Calculated properties

| Formula | Symmetry | Case | Method | Result | experimental value |
|---|---|---|---|---|---|
| Ag2ZrTeO6 | R3 | - | HSE06 hybrid DFT | calculated smallest direct gap 2.660 eV | - |
| NbHfCN | I-4m2 | - | r2SCAN+SOC | density of electronic states g(E) within roughly 0.2 eV on either side of the Fermi level 0.267 states/eV per atom | - |
| Ge13C | I-4m2 | +2% biaxial strain in the (001) plane, other dimensions held | HSE06 hybrid DFT | density of electronic states g(E) within roughly 0.4 eV on either side of the Fermi level 0.050 states/eV per atom; strain energy E_s 9.503 meV atom⁻¹; mean in-plane stress (negative in compression) 3.426 GPa | - |
| alpha-PbO | P4/nmm | -1.5% uniaxial strain along [001] | r2SCAN+rVV10 | average volume per atom 19.7 Å³ per atom | unstrained PbO (P4/nmm): volume = 19.64 Å³/atom (diffraction) |